DFT results

According to HSE06, NbNi4 (space group R-3m) (remark: doubtful: the cell isn't fully relaxed) has a cell volume per atom of 12.7 Å3/atom.

According to r²SCAN, LuSeO3F (space group P-1) (under biaxial strain of -1% in the (001) plane) has a cell volume per atom of 15.2 Å3/atom.

According to r²SCAN, CaTiBr5 (space group C2/c) has a cell volume per atom of 31.5 Å3/atom.

When C18H10Cl2O2S2 (P-1) at ambient pressure is measured, the volume is 11.20 Å³/atom (130 K, diffraction). At the r²SCAN+D3(BJ) level, C18H10Cl2O2S2 (space group P-1) (at 2 GPa) shows a cell volume per atom of 9.9 Å3/atom.

According to r²SCAN+rVV10, HfZrS3Te (space group P3m1) has a cell volume per atom of 24.5 Å3/atom.

Experiment gives C16H4Cl4N4 (P-1) a volume of 12.89 Å³/atom (296 K, diffraction). According to rVV10, C16H4Cl4N4 (space group P-1) has a cell volume per atom of 12.4 Å3/atom.

According to GFN1-xTB (tight binding), Ti3S5Se (space group R3) (remark: doubtful: it relaxed to a cell whose proportions differ from the given one's by over 8%) has a cell volume per atom of 17.6 Å3/atom.

According to GGA-PBEsol, AlCu7 (space group P2/m) has a cell volume per atom of 11.7 Å3/atom.

At the r²SCAN level, Ru2NiAl3 (space group P4/mmm) (-0.8% [001] uniaxial strain) shows a cell volume per atom of 12.8 Å3/atom.

According to r²SCAN+D3(BJ)-ATM, ZnGaAsS (space group R3m) has a cell volume per atom of 21.0 Å3/atom.

In the lab, CoF3 (R-3c) shows a volume of 12.09 Å³/atom (diffraction). At the MACE-MPA-0 (machine-learned potential) level, cobaltic fluoride (space group Pm-3m) shows a cell volume per atom of 14.5 Å3/atom.

At the r²SCAN level, HfPtIn5 (space group P4/mmm) shows a cell volume per atom of 22.1 Å3/atom.